- trigonal GaN2Sc (space group P3m1): PBE density ρ 4.479 g cm⁻³, mean distance to the closest neighbouring atom 2.007 angstrom, lattice constant a 3.391 angstrom, c lattice constant 5.313 angstrom, ⟨d_NN⟩ (Sc site, 4-fold coordination) 2.080 angstrom
- monoclinic CrCuO2 (space group C2/m): PW91 largest atomic spin magnetic moment 2.687 μB; vs lab value: CrCuO2 (R-3m): ordered moment = 2.8 μB (for Cr, give or take 0.2, the largest moment of an elliptical helix, at 5 K, by neutron diffraction, on a single crystal)
- rhombohedral BiLi2NbO6 (space group R3): LDA m_h* (harmonic average over directions) 1.932 m_e
- In4Ga4P5As3 (space group Cm), Cm order with 50% unlike pairs: PET-MAD-S 1.6 (machine-learned potential) V/N 23.8 Å3/atom
- OZn: LDA lowest ω_opt(Γ) (< 0 if imaginary) 89.16 cm^-1
- NaCl-type LaP: r²SCAN (remark: doubtful: it includes the strain energy of another functional's geometry) heat of formation -1.83 eV/atom; vs lab value: formation enthalpy = -72.2 kcal/mol (NaCl type)
- t-O2Zr, +2.4% uniaxial strain along [110]: PBEsol CBM effective mass 0.74 m_e
- monoclinic CN3Nb3Zr (space group Pm), +1.2% biaxial strain in the (001) plane: PBEsol mean density of states in a window of roughly ±0.2 eV centred on E_F 0.408 states/eV per atom, elastic strain energy 6.080 meV atom⁻¹, average in-plane stress (tensile positive) 7.479 GPa
- trigonal As2Ge2Te5 (space group P-3m1), +3% uniaxial strain along [11-20], other dimensions held: rev-vdW-DF2 computed minimum direct band gap 0.379 eV
- cubic Ca3O4V (space group Pm-3m): PBEsol net magnetic moment μ 0.00 μ_B/atom
- cubic O3PbTi (space group Pm-3m), on the lattice of PbHfO3: PBEsol G_VRH 64.72 GPa, isotropic Young's modulus in the Voigt–Reuss–Hill (VRH) scheme 159.6 GPa, second-order elastic constant C11 158.1 GPa, second-order elastic constant C12 70.46 GPa, second-order elastic constant C44 84.07 GPa; vs lab value: unstrained O3PbTi (P4mm): Young's modulus = 81 GPa (298 K); unstrained O3PbTi (cubic paraelectric, Pm-3m): C11 = 234 GPa (783 K), C44 = 62 GPa (783 K)
- SSeW, sheet, +1.5% biaxial strain in its plane: Stillinger-Weber (force field) elastic strain energy 6.197 meV atom⁻¹, average in-plane stress (tensile positive) 2.143 N/m